1. Co2NiPt2CuAl6 in Pmm2, +2.4% uniaxial strain along [001], other dimensions held: DFT (PBEsol) mean nearest-neighbour distance 2.527 angstrom, shortest Co–neighbor distance in the first coordination shell 2.478 angstrom, distance from Co to its farthest first-shell neighbor 2.556 angstrom
2. HfO2 in Pca2_1, #29, (001) plane strained biaxially by +2%: SCAN computed bandgap energy 5.0 eV; vs expt.: unstrained HfO2 (P21/c): band gap = 5.9 eV